PET-MAD-S 1.6 (machine-learned potential) run on HfPt2Ga in P63/mmc, no. 194 finished: elastic constant C44 = 57.30 GPa, Poisson's ratio (Hill average) = 0.330, longitudinal speed of sound in a polycrystal = 4.107 km/s, transverse speed of sound in a polycrystal = 2.067 km/s, elastic Debye temperature = 268.2 K
DFT-HSE06 run on ScTiCu4In2 in P4/mmm, no. 123 finished: lowest optical phonon at the zone centre (negative if imaginary) = 60.00 cm⁻¹
DFT-HSE06 run on Nb4V2C3 in P31m, no. 157 finished: bulk modulus = 245 GPa
DFT-r2SCAN run on SrAu5 in F-43m, no. 216 finished: formation energy = -0.46 eV/atom
DFT-PBEsol run on SrCaO2 in R-3m, no. 166 finished: elastic constant C13 = 60.43 GPa, elastic constant C33 = 192.4 GPa, elastic constant C44 = 70.68 GPa, Poisson's ratio (Hill average) = 0.234, longitudinal speed of sound in a polycrystal = 6.618 km/s, transverse speed of sound in a polycrystal = 3.901 km/s
DFT-r2SCAN run on InGa3Al2N6 in C222, no. 21 finished: computed band gap = 2.24 eV
r²SCAN+SOC run on Ta4Pt in I4/m, no. 87 finished: density of states within about 0.4 eV of the Fermi level = 0.716 states/eV per atom
r²SCAN-L run on Ti4C2AsP in P-6m2 finished: computed band gap = 0.00 eV
MVS run on Zn3S2Se in R3m finished: computed smallest direct gap = 2.901 eV
DFT-r2SCAN run on Zr6PtSb2 in P-62m, +2.4% biaxial strain in the (11-20) plane finished: lowest optical phonon at the zone centre (negative if imaginary) = 90.85 cm⁻¹
r²SCAN+D3(BJ) run on MoBr6 in P-31m, no. 162 (remark: without LO-TO splitting) finished: highest zone-center phonon = 233 cm-1
DFT (LDA) run on S in Cmcm, at 6 GPa finished: volume = 18.0 Å³/atom [expt.: S (Fddd) at ambient pressure: volume = 25.52 Å³/atom (diffraction)]
PET-OMat-S (machine-learned potential) run on MgSnBi2 in I-42d finished: volume = 39.2 Å³/atom
DFT-r2SCAN run on YZn3Ru2 in Cmmm, on the lattice of YZn3Co2 finished: density of states within about 0.2 eV of the Fermi level = 0.474 states/eV per atom
DFT-r2SCAN run on Ca2Ag8ZnHg in P-6m2, no. 187, with the lattice vectors of Sr2Ag8ZnHg finished: lowest optical phonon at the zone centre (negative if imaginary) = 28.86 cm⁻¹
DFT-r2SCAN run on CsRbH4N2 in Pm, no. 6 finished: computed smallest direct gap = 2.505 eV